1. ordered PbHf₀.₅Ti₀.₅O₃ [P4mm, no. 99]: GW (G0W0 from PBE) theoretical band gap 2.8 eV
2. Mg6SeTe5 [Cmmm], +2.4% biaxial strain in the (001) plane, other dimensions held: r2SCAN mean distance to the nearest neighbour 2.882 Å, shortest distance from Te to its first shell of neighbours 2.937 Å, longest distance from Te to its first shell of neighbours 3.340 Å
3. AlCu [P4/mmm], +2% biaxial strain in the (110) plane: r2SCAN volume 13 Å³/atom; vs lab value: unstrained AlCu (C2/m): volume = 14.03 Å³/atom (diffraction)
4. double perovskite Ba2MgWO6 [Fm-3m], -0.8% biaxial strain in the (001) plane: PBEsol lowest optical phonon at the zone centre (negative if imaginary) 115.8 cm⁻¹, mean electronic relative permittivity 4.622, long-wavelength refractive index (mean over directions) 2.150, birefringence (extraordinary less ordinary index) 0.002
5. YSc₂N₃ [P-3m1, no. 164], -2.4% biaxial strain in the (0001) plane, other dimensions held: PBE (remark: without LO-TO splitting) top optical phonon 639 cm-1
6. NbWIr₆ [P-6m2, no. 187], +2% uniaxial strain along [0001]: PBEsol volume 15 Å³/atom
7. HgMnS₂ [P3m1, no. 156]: HSE03 (remark: not the ground state) theoretical band gap 0.8 eV
8. TaAs [P6₃mc, no. 186]: r2SCAN volume 21 Å³/atom